Simulation summary

When Ca4Zn2Al in R-3m is calculated with r2SCAN, the length of lattice vector a is 5.164 Å, the cell parameter along the c axis is 25.36 Å, the crystallographic density Dx is 2.705 g/cm^3 and the average nearest-neighbour interatomic distance is 3.143 Å.

We ran PBEsol on ZnV2O4 in I41/amd (+1% biaxial strain in the (001) plane) and found that its length of lattice vector a is 5.907 Å, its cell parameter along the c axis is 8.293 Å, its crystallographic density Dx is 5.309 g/cm^3, its average nearest-neighbour interatomic distance is 1.960 Å, its minimum distance from V to its nearest neighbors is 2.002 Å and its longest V–neighbour distance in the first coordination sphere is 2.015 Å. In the lab, unstrained ZnV2O4 (I41/amd) shows a = 5.953, c = 8.374 Å (1.8 K, neutron powder diffraction). In the lab, unstrained ZnV2O4 (spinel, Fd-3m) shows a density of 5.17 g/cm³ (X-ray density).

We ran PBEsol on KNaLiAg3P2 in R3m (remark: without LO-TO splitting) and found that its highest Γ-point phonon frequency is 344 cm-1.

When Pb3O4 in Pbam (biaxially strained by -0.5% in the (001) plane) is calculated with HSE12s, the calculated energy gap is 2.04 eV. Measurements on unstrained Pb3O4 (red lead, P42/mbc) find a band gap of 2.25 eV.

When HgCN2 in P2_1/c is calculated with r2SCAN+rVV10 (remark: doubtful: it includes the strain energy of another functional's geometry), the formation energy per atom is 0.39 eV/atom. Experiment gives HgCN2 (phase not stated) a formation enthalpy of 276 kJ/mol (298 K).

When TaNi in Pnma is calculated with BEEF-vdW, the density of electronic states g(E) within roughly 0.2 eV on either side of the Fermi level is 0.885 states/eV per atom.

When N in C222_1 (under an applied pressure of 0.5 GPa) is calculated with rev-vdW-DF2, the median energy of optical transitions is 10.86 eV.

We ran HSE06 on ZrSn2PtS8 in P3m1 (uniaxially strained by +3% along [1-100], zero transverse strain) and found that its calculated energy gap is 1.37 eV.

We ran r2SCAN on ordered In0.5Ga0.5Se in P4_2/m and found that its calculated energy gap is 1.47 eV.

We ran vdW-DF on SnHfBr6 in C2/m and found that its wavenumber of the lowest-lying optical phonon at the Brillouin zone centre (negative if imaginary) is 17.80 cm-1.

We ran PBEsol on Sr4In6O12S in I-43m and found that its wavenumber of the lowest-lying optical phonon at the Brillouin zone centre (negative if imaginary) is 32.91 cm-1, its relative permittivity εr (electronic contribution, averaged over directions) is 3.350, its n∞ (orientational average) is 1.830 and its linear birefringence (e-ray index minus o-ray index) is 0.000.

When ordered Hf0.5Ti0.5CrN in Pm is calculated with PBEsol, the density of electronic states g(E) within roughly 0.2 eV on either side of the Fermi level is 0.687 states/eV per atom, the spin polarisation of the electronic states near the Fermi level is -10.69 % and the maximum local spin moment is 0.640 μ_B.